Calculated properties

According to GGA-PBEsol, Cd2STe (P3m1) (+2% biaxial strain in the (0001) plane) has a strain normal to the (0001) plane of -1.705 %. According to rigid-ion Morse (force field), MgTiO3 (Pm-3m, #221) has a volume of 11.1 Å³ per atom. In the lab, MgTiO3 (R-3) shows a volume of 10.26 Å³/atom (diffraction). At the PET-OMAD-S (machine-learned potential) level, rock salt RbBr (-2% [001] uniaxial strain) shows a volume of 39.5 Å³ per atom. Experimentally, unstrained RbBr (Fm-3m) has a volume of 40.65 Å³/atom (diffraction). At the GGA-PBEsol level, YScAl2N4 (Pmm2) (-1.5% uniaxial strain along [100]) shows a lattice constant a of 3.012 Å, a lattice constant b of 4.561 Å, a lattice constant c of 6.152 Å, a density of 4.790 g/cm³, a mean distance to the nearest neighbour of 2.083 Å and a shortest distance from N to its first shell of neighbours of 2.002 Å. According to PET-OMat-S (machine-learned potential), MnGa2SiO6 (P-6m2, #187) has a volume of 11.1 Å³ per atom. At the GGA-PBEsol level, Mg3ZnS4 (Cm, #8) shows a density of 2.550 g/cm³, a mean distance to the nearest neighbour of 2.383 Å, a lattice constant a of 14.51 Å, a lattice constant b of 3.953 Å, a lattice constant c of 6.866 Å and a β of the conventional cell of 118.2 °. According to GGA-PBEsol, PdSe2 (Pa-3, #205) has a density of states within about 0.4 eV of the Fermi level of 0.579 states/eV per atom. At the LDA+U level, Mn2P2S3Se3 (Cm, #8) ((001)-plane biaxial strain: -0.5%) shows a largest spin moment on one atom of 4.292 μB. In experiments on unstrained MnPS1.5Se1.5 (alloy, layered rhombohedral, MnPSe3 type, R-3), the ordered moment is 4.37 μB (for Mn, 15 K, neutron magnetic PDF).